- CdCsP (P2_13): r²SCAN+rVV10 modulus of rigidity (G) 14 GPa, elastic modulus 36 GPa
- Zn3Mg3Ca2Ge3 (P-62m): r²SCAN modulus of rigidity (G) 42.4 GPa, elastic modulus 102 GPa
- B8O11Cl2 (Cmc2_1): r²SCAN+rVV10 modulus of rigidity (G) 72 GPa, elastic modulus 174 GPa
- LaCoPtAl5 (Imm2): r²SCAN modulus of rigidity (G) 59 GPa, elastic modulus 148 GPa
- Mg7Dy (Im-3m): GGA-PBE modulus of rigidity (G) 24 GPa, elastic modulus 60 GPa
- UNiF6 (R-3): r²SCAN+rVV10 modulus of rigidity (G) 19 GPa, elastic modulus 48 GPa
- AgHgAsS3 (Cc): r²SCAN+rVV10 modulus of rigidity (G) 17 GPa, elastic modulus 44 GPa
- AlReMo2Si5 (I4mm): r²SCAN modulus of rigidity (G) 186.2 GPa, elastic modulus 436 GPa
- Li2Si2O5 (Ccc2): r²SCAN modulus of rigidity (G) 52 GPa, elastic modulus 130 GPa; vs experiment: Young's modulus 122 GPa (polycrystal, 295 K, ultrasonic resonance); Li2Si2O5 (amorphous): shear modulus 30 GPa
- Pa3P4 (I-43d): r²SCAN modulus of rigidity (G) 65.2 GPa, elastic modulus 168 GPa
- TiBaO3 (P4_1), spin polarisation off: r²SCAN modulus of rigidity (G) 53.9 GPa, elastic modulus 140 GPa; vs experiment: TiBaO3 (P4mm): Young's modulus 110 GPa (298 K, poled ceramic); TiBaO3 (tetragonal, P4mm): shear modulus 67 GPa (polycrystal, 293 K, isotropic average from single-crystal data)
- Ru2ReTa3 (P-3m1): GGA-PBE modulus of rigidity (G) 83.3 GPa, elastic modulus 226 GPa
- NiSi2P3 (Imm2): GGA-PBE modulus of rigidity (G) 55 GPa, elastic modulus 140 GPa
- BiBaRb (P-62m): r²SCAN+rVV10 modulus of rigidity (G) 10 GPa, elastic modulus 26 GPa
- parkerite-type Bi2Rh3Se2: r²SCAN modulus of rigidity (G) 27 GPa, elastic modulus 69 GPa
- NaRuP (P4/nmm): r²SCAN modulus of rigidity (G) 44 GPa, elastic modulus 111 GPa